| compound | space group | system | functional | remark | result | experimental value |
|---|---|---|---|---|---|---|
| Ti3Pd4 | I4/mmm | - | rev-vdW-DF2 | - | density of states within about 0.2 eV of the Fermi level 0.958 states/eV per atom | - |
| thortveitite (Sc2Si2O7) | - | - | HSE06 | - | formation energy -3.38 eV per atom | - |
| FeSi2 | Cmce | Li substituting for Fe (site 1 of 2), 1 in 8 | LDA | - | theoretical widest gap near the Fermi level 0.239 eV; theoretical gap between filled and empty levels 0.000 eV | undoped FeSi2 (beta (orthorhombic), Cmce): band gap 0.81 eV (single crystal, 4 K, optical transmission) |
| YNiP | P63/mmc, hexagonal | neutral Ni antisite on the Y site (site 1 of 2), simulation box of 36 atoms | r2SCAN | - | mean outward shift of the defect site's first shell of neighbours -0.037 Å; largest shift of a host atom 0.130 Å | - |
| BaSrCrO4(010) | P21/m, monoclinic | d_slab = 11.5 Å | HISS | - | ionization energy 5.71 eV | - |
| HfNbTaTiC4 | P-1 | - | PBEsol | - | density of states within about 0.4 eV of the Fermi level 0.291 states/eV per atom; highest zone-centre vibration of the computed cell 740.7 cm⁻¹; energy of mixing from HfNbTi2C4 and HfNbTa2C4 in the C2/m structure -15.40 meV/atom | - |
| Sr3InO | Pm-3m, cubic | Cd incorporated on the In sublattice, substitution level 1/8 | r2SCAN | doubtful | substitution energy 0.88 eV | - |
| Pd5AgSn3(11-20) | P63/mcm, hexagonal | d_slab = 7.9 Å | HSE06 | - | theoretical band gap 0.00 eV | - |